Calculated properties

formula & symmetry & case & functional & remark & average volume per atom [A^3/atom] & lab value \\
\hline
SnGeCO & P3m1 & - & rSCAN & - & 15.4 & - \\
rhombohedral Pb7S2Se5 & R-3m, #166 & - & DFT-PBE & - & 29.2 & - \\
monoclinic VCuI2F & P2/m, #10 & - & DFT-PBEsol & - & 22.4 & - \\
chalcopyrite CuGaTe2 & I-42d, #122 & -1.6% (001) biaxial strain & r2SCAN+D3(BJ)-ATM & - & 26.5 & - \\
orthorhombic Rb2NiTe2 & Immm, #71 & - & r2SCAN+rVV10 & - & 33.1 & - \\
tetragonal La2ScGaO6 & P4/mmm, #123 & - & DFT-PBE & - & 12.7 & - \\
monoclinic In2Ag3Sn2 & C2/m, #12 & - & PET-MAD-S 1.6 (machine-learned potential) & doubtful & 22.1 & - \\
orthorhombic ordered Hf0.5Ti1.5N & Amm2, #38 & uniaxial strain ∥ [010]: +1% & DFT-PBEsol & - & 12.9 & - \\
face-centered cubic Cu & - & - & DFT (LDA) & - & 10.9 & volume 11.79 Å³/atom (293 K, diffraction) \\
rhombohedral LiF2H & R-3m, #166 & +2% (0001) biaxial strain & PET-OMat-S (machine-learned potential) & - & 9.1 & - \\
2H-WSe2 & P6_3/mmc, #194 & +3.6% (0001) biaxial strain & PBE+D3(BJ) & - & 21.0 & unstrained WSe2 (P63/mmc): volume 20.26 Å³/atom (diffraction) \\
cubic perovskite LiTaO3 & - & - & DFT-PBE & - & 12.2 & LiTaO3 (R3c): volume 10.57 Å³/atom (293 K, diffraction) \\
orthorhombic MgZr2O5 & Cmcm, #63 & - & rigid-ion Morse (force field) & - & 13.8 & - \\
trigonal Hf3W3CN5 & P3m1, #156 & - & PET-OMat-S (machine-learned potential) & - & 11.1 & - \\
β-MgCl2 & P-3m1 & +1% biaxial strain in the (0001) plane & r2SCAN+D3(BJ) & - & 22.4 & unstrained MgCl2 (P-3m1): volume 22.68 Å³/atom (diffraction) \\
orthorhombic Y2Zr3Al3 & Amm2, #38 & -2% (010) biaxial strain & MACE-MPA-0 (machine-learned potential) & doubtful: it relaxed to a cell whose proportions differ from the given one's by over 8% & 22.0 & - \\